Calculated properties

Task: estimate the r2SCAN result for antifluorite Mg2Sn (space group Fm-3m, cubic) (under 3 GPa).
Answer: volume 24.3 Å³ per atom
In the lab, Mg2Sn (Fm-3m) at ambient pressure shows a volume of 25.80 Å³/atom (diffraction).

Task: estimate the r2SCAN result for the tungsten molybdenum oxide W3MoO12 (space group Pmm2, orthorhombic) (ε_biax = +1.6% in the (001) plane).
Answer: volume 14.2 Å³ per atom

Task: estimate the r2SCAN result for the potassium gold sulfide KAu3S2 (space group C2/m, monoclinic) (uniaxial [001] strain of +2.25%).
Answer: volume 26.3 Å³ per atom

Task: estimate the PBEsol result for intermetallic La2Pd4Ga3Al3 (space group P6/mmm, hexagonal).
Answer: volume 18.1 Å³ per atom